1. NiSnF6 in R-3, -2% uniaxial strain along [0001]: r2SCAN magnetic moment per atom 0.2 Bohr magnetons per atom
2. orthorhombic Cs3 Ni2 O4 Rb1 in Amm2: PBEsol+U magnetic moment per atom 0.4 Bohr magnetons per atom
3. Cu2CdVS2Se2 in Fmm2: PBEsol magnetic moment per atom 0.1 Bohr magnetons per atom
4. rhombohedral Cl6 Co1 Sn1 in R-3: HSE06 magnetic moment per atom 0.4 Bohr magnetons per atom
5. Tl2NiBr5 in I4mm: HSE06 magnetic moment per atom 0.1 Bohr magnetons per atom
6. rhombohedral Te4 V1 W1 in R3m: r2SCAN+rVV10 magnetic moment per atom 0.2 Bohr magnetons per atom
7. rhombohedral Co1 Cr1 La2 O6 in R-3: PBEsol+U magnetic moment per atom 0.7 Bohr magnetons per atom
8. monoclinic Al1 Cr1 Cu2 O4 in C2/m: PBEsol magnetic moment per atom 0.0 Bohr magnetons per atom
9. rhombohedral C1 N2 Ni1 in R-3m, biaxial ε$_{∥}$ = -4.5%, (0001) plane: PBEsol+SOC magnetic moment per atom 0.0 Bohr magnetons per atom
10. tetragonal Co1 Pd1 Zr4 in P4/mmm: r2SCAN magnetic moment per atom 0.2 Bohr magnetons per atom
11. monoclinic Mo1 O4 Y1 in C2/c: r2SCAN magnetic moment per atom 0.2 Bohr magnetons per atom
12. L10 NiPt in P4/mmm: HSEsol magnetic moment per atom 0.7 Bohr magnetons per atom [experiment: NiPt (disordered, Fm-3m): saturation moment per atom 0.25 μB (disordered, vibrating sample magnetometer)]
13. orthorhombic Fe6 Ga1 In2 Ti3 in Immm: PBEsol magnetic moment per atom 0.2 Bohr magnetons per atom
14. FeCo2Ga in Fm-3m, -0.75% uniaxial strain along [111]: HSE06 magnetic moment per atom 1.6 Bohr magnetons per atom [experiment: unstrained FeCo2Ga (Fm-3m): saturation moment per atom 1.292 μB]
15. orthorhombic Br4 Fe1 Na2 in Cmmm: HSE06 magnetic moment per atom 0.6 Bohr magnetons per atom
16. NbCr2 in Fd-3m, on the lattice of VCr2: PBEsol magnetic moment per atom 0.0 Bohr magnetons per atom
17. orthorhombic Al1 La1 Mg1 Mn2 in F222: r2SCAN (remark: doubtful: it relaxed to a cell whose proportions differ from the given one's by over 8%) magnetic moment per atom 1.4 Bohr magnetons per atom
18. cubic Co4 Cu1 Nb1 in F-43m: SOGGA magnetic moment per atom 0.5 Bohr magnetons per atom
19. orthorhombic F6 N1 O2 Pt1 in Cmmm: r2SCAN+D3(BJ) magnetic moment per atom 0.1 Bohr magnetons per atom
20. TiPtCu2 in P4/mmm, on the lattice of HfPtCu2: SCAN magnetic moment per atom 0.3 Bohr magnetons per atom
21. Ni6AgSb in P-6m2, on the lattice of Ni6InSb: PBEsol+SOC magnetic moment per atom 0.1 Bohr magnetons per atom
22. monoclinic Fe2 Mn1 Ni3 in P2/m: LDA magnetic moment per atom 1.4 Bohr magnetons per atom
23. Cu3Au-type Mn$_{3}$Ge, +2.4% axial strain along [001] at fixed cross-section: WC magnetic moment per atom 1.8 Bohr magnetons per atom [experiment: unstrained Mn3Ge (D0_22, I4/mmm): saturation moment per atom 0.23 μB (298 K, composition Mn3.4Ge)]
24. YMnPb in P63/mmc, on the lattice of ScMnPb: r2SCAN magnetic moment per atom 1.1 Bohr magnetons per atom